MgTe, (110) film, about 12 Å thick, with S for the outermost Te / r2SCAN / calculated band gap 1.06 eV
monoclinic SiGeO₄ (#4) / HSE06 / calculated band gap 6.01 eV
CoNiAl2 (P4/mmm), (110) surface, 10.2 Å film / PBE / calculated band gap 0.00 eV
monoclinic Cs₄Sb₃As₂P (#8) / HSE06@PBE / calculated band gap 0.86 eV
gamma-GaSe (R3m), sheet, 1 layer / PBE0@PBE / calculated band gap 3.48 eV [expt.: GaSe (R3m): band gap 3.5 eV (film, doped, 1 layer, 77 K, Scanning tunnelling spectroscopy)]
tetragonal Ga₄AlP₂As₃ (#119) / HSE06 / calculated band gap 2.07 eV
tetragonal CaPd₂As₂ (#139), (100) surface plane, 6.5 Å film / PBE / calculated band gap 0.00 eV [expt.: bulk CaPd2As2 (I4/mmm): band gap 0 eV (a metal, no gap)]
hexagonal InGa₂P₃ (#186), (101̄0) surface plane, 6.8 Å film / PBEsol / calculated band gap 1.12 eV
cubic tantalum metal (#229), (111) surface plane, 6.6 Å film / PBEsol / calculated band gap 0.00 eV [expt.: bulk Ta (Im-3m): band gap 0 eV (a metal, no gap)]
monoclinic LiBiCl₄ (#12), 2D form, 2 layers / LDA / calculated band gap 2.65 eV
rhombohedral Pb₅S₂Se₂Te (#166) / HSE03 / calculated band gap 0.64 eV
orthorhombic tantalum(V) oxide (#59), (010) surface plane, 19.7 Å film / HSE06@PBE / calculated band gap 2.96 eV [expt.: bulk Ta2O5 (phase not stated): band gap 3.85 eV (crystalline)]
graphite (carbon) (#194), 2D form, 3 layers / PBEsol / calculated band gap 0.00 eV [expt.: C (P63/mmc): band gap 0.0 eV (film, 1 layer, electrical transport in field-effect transistors)]
monoclinic Sc₂AlIn₃N₆ (#12), (010) surface plane, 9.5 Å film / LDA / calculated band gap 0.66 eV
RbHInBP2O9 (P-1) / HSE06@PBE / calculated band gap 5.92 eV
Ge2BiSbTe4Se (Cm) / HSEsol / calculated band gap 0.24 eV
orthorhombic GeSc₂SeTe₃ (#44) / HSE03 / calculated band gap 0.79 eV
trigonal SrAl₂Si₂ (#164), (101̄1) surface plane, 13.0 Å film / PBEsol / calculated band gap 0.00 eV
hexagonal InScS₃ (#194), (101̄0) surface plane, 10.8 Å film / rev-vdW-DF2 / calculated band gap 0.86 eV
orthorhombic SnGeSi₄ (#44) / LDA / calculated band gap 0.32 eV
monoclinic InGaTe₂ (#6) / HSE06 / calculated band gap 0.67 eV
monoclinic Zn₄S₂SeTe (#8), (010) surface plane, 8.1 Å film / HSE06@PBE / calculated band gap 2.96 eV
magnesium sulphide, slab model of the (001) surface, about 10 Å thick / HSE06@PBE / calculated band gap 3.96 eV
cubic ThPdSn (#216), (110) surface plane, 7.1 Å film / r2SCAN / calculated band gap 0.00 eV
trigonal BiSbI₆ (#149), 2D form, 1 layer / HSE06@PBE / calculated band gap 2.95 eV
cubic boron nitride, (110) surface plane, 11.5 Å film / PBE / calculated band gap 2.48 eV [expt.: bulk BN (zincblende, F-43m): band gap 6.4 eV (300 K, indirect)]
1T-TiSe2 (P-3m1), sheet, 2 layers / PBE+D3(BJ) / calculated band gap 0.00 eV [expt.: TiSe2 (normal phase, 3 trilayers, P-3m1): band gap 0.04 eV (few layers, film, 3 layers, 300 K, ARPES lineshape fitting)]
orthorhombic Cd₁₀Se₈TeS (#21) / HSE06@PBE / calculated band gap 1.21 eV
hafnium dioxide, slab model of the (001) surface, about 8 Å thick, with W for the outermost Hf / RPBE / calculated band gap 0.34 eV
ZrBe (C2/m) / PBE / calculated band gap 0.00 eV
PbS, (001) film, about 12 Å thick, with Sn for the outermost Pb / HSE06@PBE / calculated band gap 1.45 eV
B2 CoAl (Pm-3m) / WC / calculated band gap 0.00 eV [expt.: band gap 0 eV (metallic, no gap)]